First-principles data

Q: What does r2SCAN+D3(BJ)+SOC give for brownmillerite Sr2In2O5 (space group Ima2) (+0.8% uniaxial strain along [100])?
A: The volume is 15.5 Å³/atom.
When unstrained Sr2In2O5 (Ima2) is measured, the volume is 15.46 Å³/atom (diffraction).